DFT results

## AuLaS₂ [Pc, no. 7], tellurium atom occupying a sulfur lattice site (next to 2 Au), 1 in 16
HSE06 results
calculated widest gap near the Fermi level: 2.455 eV
calculated gap between filled and empty levels: 2.455 eV

## LiLa2ReO6 [P21/c]
PBEsol results
calculated widest gap near the Fermi level: 1.929 eV
calculated gap between filled and empty levels: 0.000 eV

## BaP₃ [P2₁/c, no. 14], strontium atom occupying a barium lattice site, 1 in 8
B3LYP results
calculated widest gap near the Fermi level: 2.482 eV
calculated gap between filled and empty levels: 2.482 eV

## In₄Cu₃AgTe₈ [P1, no. 1]
HSE06 results
calculated widest gap near the Fermi level: 1.038 eV
calculated gap between filled and empty levels: 1.038 eV

## Mg₅P₈ [C2/m, no. 12]
HISS results
calculated widest gap near the Fermi level: 1.584 eV
calculated gap between filled and empty levels: 1.584 eV

## ZrLi₂Cs₂Se₄ [C222, no. 21], arsenic atom occupying a selenium lattice site, 1 in 16
HSE06 results
calculated widest gap near the Fermi level: 1.702 eV
calculated gap between filled and empty levels: 1.434 eV
net spin moment of the cell: 1 μB
largest spin moment on one atom: 0.441 μB

## epsilon-InSe [P-6m2], P substituting for Se (site 1 of 2), 1 in 16
r2SCAN+D3(BJ) results
remark: doubtful: the moment doesn't fit the electron count, so bands are partly filled on this k-mesh
calculated widest gap near the Fermi level: 0.436 eV
calculated gap between filled and empty levels: 0.000 eV
lab value: undoped InSe (P-6m2): band gap 1.31 eV (4 K, near-band-edge photoluminescence peak)

## SnSr₂O₄ [P4₂/ncm, no. 138], sodium atom occupying a strontium lattice site, 1 in 8
r2SCAN results
calculated widest gap near the Fermi level: 3.458 eV
calculated gap between filled and empty levels: 0.000 eV
lab value: undoped SnSr2O4 (Cmce): optical gap 4.6 eV (roughly, at an unstated temperature, by optical absorption)

## Ti₂Al₂BaO₈ [P3̄, no. 147], neutral titanium antisite on the aluminum site, 26-atom cell
r2SCAN+D3(BJ) results
calculated widest gap near the Fermi level: 4.451 eV
calculated gap between filled and empty levels: 0.000 eV

## HgO [C2/c], Cu substituting for Hg, 1 in 18
LDA results
remark: doubtful
calculated widest gap near the Fermi level: 0.552 eV
lab value: undoped HgO (Pnma): band gap 2.2 eV (at an unstated temperature)

## HfSnGe₂O₇ [C2, no. 5], gallium atom occupying a germanium lattice site, 16.7% Ga
HSE06 results
calculated widest gap near the Fermi level: 1.864 eV
calculated gap between filled and empty levels: 1.296 eV
net spin moment of the cell: 1 μB
largest spin moment on one atom: 0.230 μB

## Ba₂NH [P3̄m1, no. 164], arsenic atom occupying a nitrogen lattice site, 1 in 9
DD-r2SCANH results
calculated widest gap near the Fermi level: 2.583 eV
calculated gap between filled and empty levels: 2.583 eV